How well do first-principles methods describe orthorhombic La2CoO4 (Cmce)?

### Néel temperature
| source | value | notes |
|---|---|---|
| r²SCAN | 173 K | calculated |
| r²SCAN linear response, Monte Carlo | 165 K | calculated |
| measured | 275 K | - |
| measured | 274.7 K | single crystal, neutron diffraction |

### Volume
| source | value | notes |
|---|---|---|
| HSE | 13.84 Å³/atom | calculated |
| r²SCAN+U+rVV10 | 13.76 Å³/atom | calculated |
| r²SCAN | 13.78 Å³/atom | calculated |
| r²SCAN+U | 13.93 Å³/atom | calculated |
| PBE0 | 13.85 Å³/atom | calculated |
| PET-OMat-S (machine-learned potential) | 14.09 Å³/atom | calculated |
| measured | 13.50 Å³/atom | diffraction |